Simulation summary

When orthorhombic SiTi2 [Immm] is calculated with GGA-PBEsol, the ρ(300 K) is 35 μΩ-cm.
When monoclinic CNNbZr2 [C2] is calculated with r2SCAN meta-GGA, the ρ(300 K) is 46 μΩ-cm.
When α-Ti is calculated with GGA-PBEsol (remark: doubtful), the ρ(300 K) is 56 μΩ-cm. Measurements on Ti (P63/mmc) find a resistivity of 41.7 μΩ cm (hexagonal).
When trigonal HfNSc [P3m1] is calculated with r2SCAN meta-GGA, the ρ(300 K) is 51 μΩ-cm.
We ran r2SCAN meta-GGA on Lu3Zn2Ga [P4/mmm] (on the lattice of Y3Zn2Ga) and found that its ρ(300 K) is 29 μΩ-cm.
When tetragonal LaNi2P2 [I4/mmm] is calculated with r2SCAN meta-GGA, the ρ(300 K) is 32 μΩ-cm. In experiments on it, the resistivity is 152 μΩ cm (polycrystal, 300 K, four-probe ac).
When monoclinic CLa4S2Se [P2/m] is calculated with GGA-PBEsol, the ρ(300 K) is 54 μΩ-cm.
When tetragonal HfMo3 [P4/mmm] is calculated with GGA-PBEsol, the ρ(300 K) is 6 μΩ-cm.
When monoclinic CN2Ti3 [Cm] is calculated with GGA-PBEsol (remark: doubtful), the ρ(300 K) is 119 μΩ-cm.
We ran GGA-PBEsol on YPdAu4 [F-43m] and found that its ρ(300 K) is 41 μΩ-cm.
We ran GGA-PBEsol on hexagonal NbPdSi [P-62m] (remark: doubtful) and found that its ρ(300 K) is 169 μΩ-cm.
We ran GGA-PBEsol on orthorhombic NbZr2 [Cmcm] (remark: doubtful) and found that its ρ(300 K) is 83 μΩ-cm.